When trigonal ordered K₀.₅Na₀.₅ZnAs (P3̄m1, #164) is calculated with PET-OMat-S (machine-learned potential), the C44 is 12.38 GPa, the Poisson's ratio (Voigt–Reuss–Hill average) is 0.210, the polycrystalline longitudinal elastic wave velocity v_l is 4.054 km/s, the transverse elastic wave velocity in the polycrystal is 2.458 km/s and the Debye temperature from elastic constants is 276.3 K.
We ran DFT (LDA) on cubic Cu₃NiAl₈ (Pm3̄m, #221) (remark: doubtful) and found that its electronic density of states near the Fermi level (within about 0.4 eV) is 0.279 states/eV per atom.
We ran DFT-HSE06 on orthorhombic YCuC₂ (Amm2, #38) and found that its calculated E_gap is 0.0 eV.
We ran DFT-PBEsol on tetragonal BeCu₂Cl₄ (I4̄2m, #121) and found that its average high-frequency dielectric constant is 3.873, its long-wavelength index of refraction (isotropic average) is 1.968 and its Δn (n_e − n_o) is -0.024.
When tetragonal La₃FeSb (P4mm, #99) is calculated with DFT-r2SCAN, the lowest zone-centre optic mode frequency (negative when imaginary) is 51.79 cm-1.
We ran TM on gallium-III (I4/mmm, #139) and found that its basal-plane ρλ is 5.498 10⁻¹⁶ Ω m² and its (ρλ)_c is 4.518 10⁻¹⁶ Ω m².
When tetragonal Ba₄MgAl (P4/mmm, #123) is calculated with DFT-r2SCAN, the V/N is 48 Å^3/atom.
We ran optPBE-vdW on tetragonal AgVGe (P4/nmm, #129) and found that its V/N is 17 Å^3/atom.
When Rh7Al (Fm-3m) is calculated with optB86b-vdW, the electronic density of states near the Fermi level (within about 0.2 eV) is 0.996 states/eV per atom, the isotropic shear modulus μ (Hill approximation) is 143.8 GPa, the Young's modulus E in the Hill approximation is 364.0 GPa, the C11 is 390.1 GPa, the C12 is 193.3 GPa and the C44 is 185.4 GPa.
We ran DFT-r2SCAN on tetragonal Nb₃Zn₂ (I4/mmm, #139) and found that its V/N is 17 Å^3/atom.
We ran DFT-PBEsol on cubic Laves phase NbCr₂ (uniaxial [110] strain of +1.2%) and found that its electronic density of states near the Fermi level (within about 0.2 eV) is 1.159 states/eV per atom, its strain energy E_s is 1.134 meV atom⁻¹ and its uniaxial normal stress (compression negative) is 2.286 GPa.
When monoclinic ordered Sn₀.₂₅Si₀.₇₅O₂ (P2/m, #10) is calculated with DFT-r2SCAN, the lattice parameter along the a axis is 4.302 Å, the lattice parameter b is 2.809 Å, the c-axis length is 8.747 Å, the theoretical density is 5.200 g/cm³, the mean NN distance is 1.806 Å and the cell angle beta (conventional cell) is 90.32 degrees.
We ran DFT-r2SCAN on monoclinic Ta₂Se₃ (P2₁/m, #11) (-3% isotropic strain within the (010) plane) and found that its electronic density of states near the Fermi level (within about 0.2 eV) is 0.378 states/eV per atom, its strain energy E_s is 18.47 meV atom⁻¹ and its average in-plane stress (σ_xx + σ_yy)/2 (tensile > 0) is -5.284 GPa.
When monoclinic ordered ZnSe₀.₆S₀.₂Te₀.₂ (Cm, #8) (+1% isotropic strain within the (001) plane) is calculated with DFT (LDA), the calculated E_gap is 0.9 eV.
When monoclinic Rb₂AgTlI₄ (P2/m, #10) (constrained to the Rb₂KTlI₄ lattice) is calculated with SevenNet-0+D3(BJ) (machine-learned potential) (remark: without LO-TO splitting), the highest optical phonon frequency at Γ is 98 cm-1.
We ran DFT-HSE06 on BeZnGe2As4 (I-4) (+1% uniaxial strain along [110], other dimensions held) and found that its lowest zone-centre optic mode frequency (negative when imaginary) is 91.24 cm-1.
When orthorhombic CrAu₅ (Pmmm, #47) is calculated with DFT-HSE06, the magnetization M is 0.0 μB/atom.
When ZrNb3 (Fm-3m) is calculated with PBEsol+SOC, the electronic density of states near the Fermi level (within about 0.2 eV) is 1.669 states/eV per atom and the Fermi velocity averaged over the Fermi surface is 4.491 10⁵ m/s.
We ran DFT-PBEsol on tetragonal Al₃NP₂ (P4̄m2, #115) (uniaxial [001] strain of +1.5%) and found that its calculated E_gap is 0.2 eV.
In experiments on In0.5Ga0.5N (alloy, wurtzite, P63mc), the band gap is 1.75 eV (film, 295 K, optical absorption). When InGaN2 (P-4m2) is calculated with DFT-PBEsol, the calculated E_gap is 0.3 eV.
When Pd5Sn (R32) is calculated with DFT-PBEsol, the bulk elastic modulus is 188 GPa.
When triclinic MgGa₂Te₃Se (P1, #1) is calculated with DFT-PBEsol, the static ε_r is 12.
When trigonal ordered In₀.₅Ga₀.₅S₀.₅Te₀.₅ (P3̄m1, #164) (-1% isotropic strain within the (0001) plane) is calculated with HSE06+D3(BJ), the calculated minimum vertical band gap is 0.419 eV, the strain energy E_s is 1.561 meV atom⁻¹ and the average in-plane stress (σ_xx + σ_yy)/2 (tensile > 0) is -0.959 GPa.
When orthorhombic In₄NAs₃ (Pmm2, #25) is calculated with DFT-r2SCAN, the lowest zone-centre optic mode frequency (negative when imaginary) is 47.93 cm-1.
We ran WC on tetragonal ordered In₀.₅Al₀.₅Sn (P4/mmm, #123) (remark: doubtful) and found that its Fermi velocity averaged over the Fermi surface is 10.47 10⁵ m/s.
When tetragonal CaBeSi₂N₄ (I4̄, #82) is calculated with DFT-PBEsol, the static ε_r is 17.
Experiment gives unstrained As2Se3 (P21/c) a volume of 25.62 Å³/atom (diffraction). When trigonal arsenic selenide (P3̄m1, #164) (+1.6% isotropic strain within the (0001) plane) is calculated with SevenNet-l3i5+D3(BJ) (machine-learned potential), the V/N is 23 Å^3/atom.
When hexagonal Cr₃N (P6̄m2, #187) is calculated with HISS, the electronic density of states near the Fermi level (within about 0.2 eV) is 0.255 states/eV per atom, the spin polarisation near the Fermi level is 87.98 % and the maximum local spin moment is 4.196 μB.
When γ-CuTi-type TiAg is calculated with DFT-PBEsol, the lowest zone-centre optic mode frequency (negative when imaginary) is 97.67 cm-1.
When monoclinic Sr₂CdI₆ (C2/m, #12) is calculated with vdW-DF3-opt1, the hole eff. mass (directional harmonic avg.) is 0.642 m0.
When HfAuAgZn (F-43m) is calculated with DFT-r2SCAN (remark: without LO-TO splitting), the highest optical phonon frequency at Γ is 140 cm-1.
Experimentally, FeAl2 (I4/mmm) has a = 3.031, c = 8.496 Å (powder XRD). We ran DFT-r2SCAN on C11b FeAl₂ and found that its lattice parameter along the a axis is 2.966 Å, its theoretical density is 4.893 g/cm³, its mean NN distance is 2.464 Å and its avg. distance from Fe to its 14 NNs is 2.676 Å.